According to DFT (PBEsol), Ti3Si2 in P4/mbm has a phonon contribution to the basal-plane electrical resistivity at 300 K of 38.22 μΩ cm, a ρ$_{c}$ (phonon-limited, 300 K) of 20.50 μΩ cm, an electron-phonon interaction constant lambda of 0.317 and an electron mean free path λ (300 K) of 4.309 nm.
At the r²SCAN+D3(BJ) level, Bi1 Mg2 O6 Sb1 in R$\bar{3}$ shows a calculated VBM–CBM gap of 3.18 eV.
According to r2SCAN meta-GGA, defect chalcopyrite cadmium indium telluride (under an applied pressure of 3 GPa) (remark: without LO-TO splitting) has a highest-frequency Γ mode without LO–TO splitting of 190 1/cm. In the lab, CdIn2Te4 (I-42m) at ambient pressure shows a highest zone-centre phonon of 169 cm⁻¹ (infrared reflectivity).
According to RPA@r²SCAN, ZrSSe in P21/m has an energy difference ΔE with respect to the P3m1 phase of 8.34 meV atom⁻¹.
At the r2SCAN meta-GGA level, Ba1 Ga1 Rh1 in P4/nmm shows an elastic stiffness coefficient c$_{33}$ of 15.26 GPa, an elastic stiffness coefficient c$_{44}$ of 11.05 GPa, a Poisson's ratio ν$_{H}$ in the Hill approximation of 0.216, a speed of sound (longitudinal, polycrystalline) of 2.798 km s⁻¹, a transverse sound velocity v$_{t}$ of the polycrystalline aggregate of 1.685 km s⁻¹ and a Debye temperature from elastic wave velocities of 184.1 K.
According to MACE-MPA-0 (machine-learned potential), C1 Mo1 Ru1 V1 in P$\bar{3}$m1 (remark: without LO-TO splitting) has a highest-frequency Γ mode without LO–TO splitting of 479 1/cm.
According to HSE06 hybrid DFT, MgAg2SnTe4 in I-4 has a calculated min. direct gap of 1.129 eV.
At the DFT (PBEsol) level, Au3 Cu1 in P4/mmm shows an average volume per atom of 15.6 A^3/atom. When Au3 Cu1 (Pm-3m) is measured, the volume is 17.07 Å³/atom (diffraction).
According to DFT (PBEsol), B4 Ti1 Zr1 in P6/mmm (remark: without LO-TO splitting) has a highest-frequency Γ mode without LO–TO splitting of 849 1/cm.
At the r2SCAN meta-GGA level, LaFeGe3 in I4mm shows a min. optical phonon freq. at Γ (imag. as negative) of 98.79 1/cm.
According to DFT (PBEsol), Ag3 Hf1 K1 Se4 in P$\bar{4}$3m has a formation enthalpy of -0.69 eV atom⁻¹.
According to optB86b-vdW, Al1 In1 Ni8 Sc2 in Immm (remark: doubtful: it includes the strain energy of another functional's geometry) has an alloy formation enthalpy from the Cmmm parent compounds ScNi$_{4}$Al and ScNi$_{4}$In of 0.565 meV atom⁻¹.
At the PBEsol+D3(BJ) level, H2 N1 Na1 in P$\bar{4}$2$_{1}$m ((001) biaxial strain, ε = -1.5%) shows an average volume per atom of 8.5 A^3/atom. As measured, unstrained H2 N1 Na1 (Fddd) has a volume of 11.79 Å³/atom (diffraction).
According to DFT (PBEsol), Ta4Mo3 in P6/mmm has an average volume per atom of 17.1 A^3/atom.
According to HSE06 hybrid DFT, In2 N5 Sc2 Y1 in R3m has a formation enthalpy of -1.06 eV atom⁻¹.
According to BLYP, Al1 Au1 Ta1 in P4/nmm has a calculated VBM–CBM gap of 0.00 eV.
At the DFT (PBEsol) level, Br2 H1 K1 in P6$_{3}$/mmc shows a formation enthalpy of -1.13 eV atom⁻¹.
At the r2SCAN meta-GGA level, C5 Cr1 Mo1 Si3 in R3m shows a magnetization M of 0.21 μ_B/atom.
At the HSE06+D3 level, fluorine (F) in Fmmm (under an applied pressure of 2 GPa) (remark: doubtful: two programs disagree under rVV10) shows an a-axis lattice constant of 3.032 Å, a unit-cell parameter b of 4.959 Å, a lattice constant c of 7.005 Å, a calculated density of 2.396 g/cc, an average nearest-neighbour interatomic distance of 1.388 Å and a shortest bond length from F to its first coordination sphere of 1.388 Å. In experiments on F2 (solid) at ambient pressure, the density is 1.9 g/cm³.
According to MACE-MPA-0 (machine-learned potential), TaPt2 in Immm (at 12 GPa) (remark: without LO-TO splitting) has a highest-frequency Γ mode without LO–TO splitting of 176 1/cm.
According to DFT-LDA, Pd1 Rb2 Se2 in Immm has a calculated min. direct gap of 1.389 eV.
According to r2SCAN meta-GGA, Ba4 Ga1 In5 Si2 in Imm2 (remark: doubtful: the cell and its end members may not have kept one structure) has an alloy formation enthalpy from the P$\bar{6}$m2 parent compounds Ba$_{2}$Ga$_{3}$Si and Ba$_{2}$In$_{3}$Si of -4.863 meV atom⁻¹.
At the PET-OMat-S (machine-learned potential) level, Al1 As1 Ga3 N3 in P3m1 shows a min. optical phonon freq. at Γ (imag. as negative) of 68.18 1/cm.
At the r2SCAN meta-GGA level, Ag3 Cu1 S2 in R$\bar{3}$m shows a calculated min. direct gap of 1.683 eV. In the lab, Ag3 Cu1 S2 (tetragonal, I41/amd) shows a band gap of 1.05 eV (298 K, direct, approximate value).